First-principles data

* Ti2O5C2N2 [C2/m]: r2SCAN+rVV10 static dielectric constant 23.5
* HgRb2F4 [Fd-3m]: r2SCAN meta-GGA density 4.75 g/cm³, energy above competing phases 100 meV/atom, cohesive energy 3.06 eV/atom
* Sr2CaTeO6 [P21/c]: r2SCAN meta-GGA share of the lattice thermal conductivity that is tunnelling between modes at 300 K by the Boltzmann equation in r2SCAN 11 %, ratio of the lattice thermal conductivity in r2SCAN at 300 K in the best direction to that in the worst 1.2, lattice thermal conductivity in r2SCAN at 300 K in the worst direction 2.54 W/(m K), mean width of the phonons, as a share of their frequency, in r2SCAN at 300 K 2.5 %, lattice thermal conductivity in its best direction at 300 K by the Boltzmann equation in r2SCAN 2.99 W/(m K), free path beyond which half of the heat is carried at 300 K by the Boltzmann equation in r2SCAN 28.9 nm
* PbIF [P4/nmm]: HSE06 hybrid DFT volume 29.1 Å³/atom; vs measured: volume = 26.33 Å³/atom (293 K, diffraction)
* Th2CPo [R-3m]: GGA-PBEsol phonon-limited resistivity at 300 K along the best direction 33.11 μΩ cm, ratio of the highest to the lowest resistivity by direction 2.58, phonon-limited resistivity at 77 K by Ziman's formula 6.49 μΩ cm, rise of the phonon-limited resistivity with temperature at 300 K 0.38 % per K, Drude lifetime of the electrons at 300 K 26.1 fs, plasma energy in PBEsol 2.12 eV
* ZnCaSi [P-6m2]: r2SCAN meta-GGA formation energy -0.49 eV/atom
* Cd2Sb3I [C2/c]: r2SCAN+rVV10 net magnetic moment 0.00 μB/atom
* NiY2Po6 [Amm2]: r2SCAN+rVV10 density 9.13 g/cm³, energy above competing phases 91 meV/atom, cohesive energy 3.84 eV/atom, states at Fermi level 0.38 per eV per atom
* zincblende NaCl: r2SCAN+rVV10 formation energy -2.01 eV/atom; vs measured: NaCl (cubic, Fm-3m): formation enthalpy = -411.3 kJ/mol (298 K)
* TiRh7 [Fm-3m], wavelength: 800, thickness: 10: PBEsol, from the optical spectrum plasma energy of the free electrons 6.96 eV
* WI5Br [C2/m]: rev-vdW-DF2 volume 34.9 Å³/atom
* As2Te [P-3m1], spin polarisation off: r2SCAN+D4 theoretical band gap 0.00 eV
* In2Li [P-3m1]: a learned potential, in random cells that it relaxed and DFT didn't ordering energy by a learned potential, in cells that it relaxed and DFT didn't -3 meV per atom
* Mn2Ir4P [I4/mmm]: r2SCAN meta-GGA net magnetic moment 0.00 μB/atom
* O3-TiNaS2 [R-3m]: GGA-PBE density 3.05 g/cm³, energy above competing phases -29 meV/atom, cohesive energy 4.49 eV/atom, states at Fermi level 0.50 per eV per atom
* CdBa2 [I4/mmm]: GGA-PBEsol logarithmic mean energy of the phonons that couple 6.7 meV, London penetration depth without defects 68 nm, coherence length without defects 1708 nm, product of λ and the phonons' mean square energy 25 meV²
* RuAsP [Pmn2_1]: vdW-DF3-opt2 energy above competing phases 7 meV/atom
* CsSbO2 [C2/c], temperature: 300, bands: hse06, doping: 19: Boltzmann transport with scattering in proportion to the density of states (r2SCAN's bands fitted to HSE06's, with spin-orbit coupling) Seebeck coefficient with 10¹⁹ electrons per cm³ at 300 K, with scattering in proportion to the density of states -288 μV/K, Seebeck coefficient with 10¹⁹ holes per cm³ at 300 K, with scattering in proportion to the density of states 513 μV/K
* Li4PCl [I4_1/a]: r2SCAN+rVV10 net magnetic moment 0.00 μB/atom
* HgCaNa2 [P4mm]: r2SCAN+rVV10, from the optical spectrum plasma energy of the free electrons 4.46 eV
* AuGaCl4 [Cmcm]: HSE06 hybrid DFT theoretical least direct gap 3.90 eV
* AsSeI [P21/c]: HSE06 hybrid DFT theoretical band gap 2.12 eV
* In3CuP2S2 [P-4m2]: r2SCAN meta-GGA mean linear thermal expansion at 300 K in the full quasi-harmonic approximation by r2SCAN 7.3 10⁻⁶/K, thermal expansion along the least expanding axis at 300 K by r2SCAN 5.4 10⁻⁶/K
* Be4SbI5 [Pmm2]: r2SCAN+rVV10 with independent particles and HSE06's gap, where absorption reaches 1 per μm (remark: 1.41 eV above the gap) photon energy at which absorption reaches 1 per μm 3.71 eV
* NaCsP2 [P2_12_12_1], temperature: 300: Boltzmann equation in PET-MAD, on a structure that the potential relaxed and DFT didn't share of the lattice thermal conductivity that is tunnelling between modes at 300 K by the Boltzmann equation in a learned potential 28 %, share of the heat-carrying phonons' scattering that is by four-phonon collisions at 300 K by the Boltzmann equation in a learned potential 25 %, free path beyond which half of the heat is carried at 300 K by the Boltzmann equation in a learned potential 4.9 nm
* kesterite-type SnZnCu2S4: HSE06 hybrid DFT theoretical band gap 1.34 eV
* InKCl2 [Cmcm]: r2SCAN+rVV10, averaged at 300 K mean hole mass 0.38 mₑ
* BaTeO3 [Ama2]: r2SCAN meta-GGA volume 18.9 Å³/atom; vs measured: BaTeO3 (P21/m): volume = 18.76 Å³/atom (diffraction)
* IrThP [P-6m2]: r2SCAN meta-GGA net magnetic moment 0.00 μB/atom
* NbS2Cl2 [C2/m]: r2SCAN+rVV10, averaged at 300 K mean hole mass 2.36 mₑ
* SnCs2GeBr6 [Cm]: r2SCAN, of the electrons alone refractive index 2.438, birefringence 0.121
* AgRbCs3I3 [R-3m]: r2SCAN+rVV10 formation energy -1.28 eV/atom